Simulation summary

rhombohedral Li2CaMo2N4 in R-3m / r²SCAN / cell volume per atom: 9.8 Å3/atom
cubic Zr4Ir2N in Fd-3m / r²SCAN / cell volume per atom: 17.1 Å3/atom
rhombohedral LiMnCrCl6 in R3 / PBE / cell volume per atom: 21.9 Å3/atom
cubic Eu2HfZrO6 in Fm-3m / PBE / cell volume per atom: 14.3 Å3/atom
trigonal Hf2N in P-3m1 / r²SCAN / cell volume per atom: 15.5 Å3/atom
trigonal WReOs2B2 in P3m1 / r²SCAN / cell volume per atom: 12.0 Å3/atom
KF in F-43m / r2SCANh / cell volume per atom: 25.3 Å3/atom [experiment: KF (Fm-3m): volume 19.11 Å³/atom (diffraction)]
triclinic RbP3O8 in P1 / r²SCAN / cell volume per atom: 18.1 Å3/atom
tetragonal CsRuP in P4/nmm / PBE / cell volume per atom: 34.0 Å3/atom
triclinic LiSrC2N in P1 / r²SCAN / cell volume per atom: 14.5 Å3/atom
Ba2PaPuO6 in Fm-3m / r²SCAN / cell volume per atom: 17.9 Å3/atom
CsAsF6 in F-43m / HSE06 / cell volume per atom: 24.5 Å3/atom
cubic Li4CoF7 in F-43m / r2SCAN+U / cell volume per atom: 11.7 Å3/atom
tetragonal LaPd2Bi2 in P4/nmm / r²SCAN / cell volume per atom: 24.9 Å3/atom
tetragonal GdBi2O4F in I-4m2 / r²SCAN / cell volume per atom: 16.7 Å3/atom
ZnWO4 in F-43m / HSE06 / cell volume per atom: 25.8 Å3/atom [experiment: ZnWO4 (P2/c): volume 11.07 Å³/atom (293 K, diffraction)]
Na2GdI5 in C2/m / r2SCAN+rVV10 / cell volume per atom: 38.7 Å3/atom
Ni3Bi2Se2 in R-3c / r²SCAN / cell volume per atom: 19.3 Å3/atom [experiment: Ni3Bi2Se2 (C2/m): volume 19.37 Å³/atom (diffraction)]
tetragonal Sc4FeOsTl2 in P4/mmm, spin polarisation off / r²SCAN / cell volume per atom: 19.4 Å3/atom
tetragonal Co2Rh2Pt in P41212 / r²SCAN / cell volume per atom: 13.2 Å3/atom
hexagonal YPtAl in P-62m / r²SCAN / cell volume per atom: 19.7 Å3/atom
triclinic MgHfTa2O6 in P1 / PBE / cell volume per atom: 11.7 Å3/atom
rhombohedral KLu3Au2O6 in R-3m / PBE / cell volume per atom: 15.9 Å3/atom
stannite Cu2MnSnS4 in I-42m / PBE / cell volume per atom: 20.7 Å3/atom